IrAlO4 (iridium aluminum oxide) (No. 65); HSE06; calculated VBM–CBM gap: 0.00 eV
NiFr2H2F2 (No. 69); HSE06; calculated VBM–CBM gap: 3.57 eV
Ru3GaAl2 (Cmmm); LDA; calculated VBM–CBM gap: 0.00 eV
Hf3TaRh2 (P4/mmm); TASK; calculated VBM–CBM gap: 0.00 eV
Mg2PtS4 (magnesium platinum sulfide) (No. 74); v2-sregTM; calculated VBM–CBM gap: 0.21 eV
Pt3Ga intermetallic (No. 140), (101) slab, 11.2 Å slab; HSE06; calculated VBM–CBM gap: 0.00 eV
KAlTi2O6 (potassium aluminum titanium oxide) (No. 15); HSE06; calculated VBM–CBM gap: 5.08 eV
ordered In0.5Ga0.5N, (100)-oriented film, ~8 Å slab cut parallel to {11-20} of the hexagonal parent structure, with Y occupying the outermost In sites; PBEsol; calculated VBM–CBM gap: 1.08 eV
Cd2Hg2ZnSe5 (cadmium mercury zinc selenide) (No. 119), (100) slab, 8.5 Å slab; HISS; calculated VBM–CBM gap: 1.96 eV
Zr2Ru3PdSi3 (zirconium ruthenium palladium silicide) (No. 38), (010) slab, 5.4 Å slab; HSE12s; calculated VBM–CBM gap: 0.00 eV
ZnV2O6 (zinc vanadium oxide) (No. 38), (110) slab, 7.4 Å slab; HSE06; calculated VBM–CBM gap: 3.65 eV [measured: bulk ZnV2O6 (C2/m): band gap = 2.09 eV (powder, diffuse reflectance)]
ordered SnS0.2Se0.8 (No. 139), (110) slab, 11.8 Å slab; HISS; calculated VBM–CBM gap: 1.24 eV
PdNi4CoFe4Mn2 (No. 25); PBEsol; calculated VBM–CBM gap: 0.00 eV
TaNi2Al (Fm-3m), (110) surface, 10.5 Å film; HSE06; calculated VBM–CBM gap: 0.00 eV [measured: bulk TaNi2Al (Heusler, Fm-3m): band gap = 0 eV (a metal, no gap)]
CaLaCuTe3 (calcium lanthanum copper telluride) (No. 11), (110) slab, 7.7 Å slab; HSEsol; calculated VBM–CBM gap: 1.89 eV
Ga2SSeTe (No. 9), (010) slab, 6.9 Å slab; PBEsol; calculated VBM–CBM gap: 0.87 eV